Compound, Symmetry, Case, Functional, Remark, Result, experimental value
Ti-Al compound Ti5Al2, C2/m, -, PET-OMAD-S (machine-learned potential), without LO-TO splitting, top zone-centre optical mode 318 cm⁻¹, -
Al3Si2N3O4, I-4m2, -, MACE-MPA-0 (machine-learned potential), -, mean atomic volume 9.1 Å3/atom, -
Sr2HfTe4, Pbam, -, MGGAC, -, hole conductivity effective mass (directional harmonic mean) 0.457 m_0, -
Ga5NAs4, I-4m2, -, r2SCAN+D4+SOC, -, electron effective mass 0.05 m_0, -
Sc-Rh-Ga compound ScRhGa5, P4/mmm, -, DFT (PBEsol), -, N(E) within ~0.2 eV of EF 0.296 states/eV per atom; Hill-averaged shear modulus GH 46.16 GPa; E_VRH 120.6 GPa; elastic stiffness constant C11 178.6 GPa; elastic stiffness constant C12 43.00 GPa; elastic stiffness constant C13 79.42 GPa, -
ordered In0.5Ga0.25Al0.25P, P3m1, under 2 GPa pressure, GAM, -, lowest ω_opt(Γ) (< 0 if imaginary) 50.79 cm⁻¹, -
graphite (C), P6_3/mmc, uniaxial strain ε = -1% along [1-100], r2SCAN+rVV10, without LO-TO splitting, top zone-centre optical mode 1647 cm⁻¹, "unstrained C (hexagonal graphite, P63/mmc): highest zone-centre phonon 1588 cm⁻¹ (infrared spectroscopy)"
BaNiSn3, I4mm, -, r2SCAN+SOC, -, mean atomic volume 25.6 Å3/atom, -
Ti-Ta-Al compound Ti2TaAl3, Cmmm, -, OFR2, -, mean atomic volume 16.0 Å3/atom, -
BaSbAsO6, P312, under 4 GPa pressure, HSE06+BSE, -, Eb^exc of the direct-exciton ground state 0.662 eV; refractive index at 589 nm including excitonic effects 1.920, -
magnesium silver chloride (MgAgCl3), P-31m, -, DFT (PBEsol), -, "lowest ω_opt(Γ) (< 0 if imaginary) 33.45 cm⁻¹; orientationally averaged electronic relative permittivity εr,∞ 3.560; n_avg (long-wavelength limit, mean over directions) 1.887; ne − no -0.074", -
cubic BaF2, Fm-3m, -, DFT (PBEsol), without LO-TO splitting, top zone-centre optical mode 243 cm⁻¹, "highest zone-centre phonon 240.9 cm⁻¹ (fluorite, single crystal, 300 K, Raman spectroscopy)"
delafossite AgInO2, -, uniaxial strain ε = -1.2% along [1-100], DFT-LDA, -, "total energy per atom referenced to zero strain 0.816 meV per atom; σ (uniaxial, tension positive) -1.523 GPa", -
lead scandium hafnium oxide (PbSc2HfO6), R3, -, DFT (PBEsol), -, lowest ω_opt(Γ) (< 0 if imaginary) 80.31 cm⁻¹, -
silver copper gallium oxide (AgCuGa2O4), P-6m2, -1.2% isotropic strain within the (0001) plane, HSE06 hybrid DFT, -, mean atomic volume 11.3 Å3/atom, -
HfSnSi2CGe3, Cm, -, DFT-LDA, doubtful: it includes the strain energy of another functional's geometry, E_form 0.23 eV/atom, -
ordered Sr0.5Ca0.5Ag2S2, C2/m, -, DFT (PBEsol), -, E_form -0.91 eV/atom, -
TiTa2WN4, P3m1, -, HSE06 hybrid DFT, -, lowest ω_opt(Γ) (< 0 if imaginary) 103.3 cm⁻¹, -
Y2O2S, P63/mmc, -, PET-OMat-S+D3(BJ) (machine-learned potential), -, mean atomic volume 16.3 Å3/atom, -
lead mercury sulfide (PbHg3S4), I-42m, -, DFT (PBEsol), -, hole conductivity effective mass (directional harmonic mean) 1.242 m_0; Hill-averaged shear modulus GH 5.88 GPa; E_VRH 17.02 GPa; elastic stiffness constant C11 61.46 GPa; elastic stiffness constant C12 50.13 GPa, -
lithium rhodium sulfide (LiRhS2), P-3m1, -, PET-MAD-S 1.6+D3(BJ) (machine-learned potential), -, elastic stiffness constant C44 36.43 GPa; Voigt-Reuss-Hill Poisson ratio ν_VRH 0.275; polycrystalline longitudinal elastic wave velocity vl 5.429 km s⁻¹; isotropic aggregate VS 3.026 km s⁻¹; Debye temperature from elastic constants 403.9 K, -
NbPtGa, F-43m, -, RPA@r2SCAN, -, E_form -0.63 eV/atom, -
Mo-Ni-Al compound MoNi2Al, P4/mmm, "[110], [001] shear strain component = +3%", SCAN+rVV10, -, N(E) within ~0.2 eV of EF 0.760 states/eV per atom; average electron speed at the Fermi level 3.818 10⁵ m/s; total energy per atom referenced to zero strain 5.393 meV per atom; τ 4.773 GPa, -
ordered Cd0.4Hg0.4Zn0.2S, R3m, -, r2SCAN meta-GGA, -, a 4.091 Å; cell length c 50.58 Å; ρ_calc 5.788 g/cc; average nearest-neighbor distance ⟨dNN⟩ 2.483 Å, -